First-principles data

LiMn4O8 (P212121), T/K = 600 | r2SCAN+U | grain-interior phonon thermal conductivity parallel to a at 100 nm grain size: 4.2 W/m-K | b-axis lattice thermal conductivity of a single 100 nm grain: 4.2 W/m-K | κ_L ∥ c (within one 100 nm grain): 4.1 W/m-K
CaAl2SiO6 (Cc), T/K = 300 | DFT-r2SCAN | wavenumber below which modes carry 50% of the heat in a polycrystal with 100 nm grains: 112 1/cm | wavenumber below which modes carry 90% of the heat in a polycrystal with 100 nm grains: 324 1/cm
BaNb2O6 (C2/m) | DFT-r2SCAN | Ba-projected mean phonon frequency: 91 1/cm | Nb-projected mean phonon frequency: 256 1/cm | O-projected mean phonon frequency: 424 1/cm
beta-Ga2O3 (C2/m) | DFT-r2SCAN | a-axis CTE at room temperature: 4.0 ×10⁻⁶ K⁻¹ | thermal expansion coefficient along the b axis at room temperature: 6.2 ×10⁻⁶ K⁻¹ | coefficient of thermal expansion (CTE) in the c direction at room temperature: 5.9 ×10⁻⁶ K⁻¹ [lab value: linear thermal expansion coefficient 7 10⁻⁶/K, linear thermal expansion coefficient 4.24 10⁻⁶/K (along c, 295 K, powder X-ray diffraction)]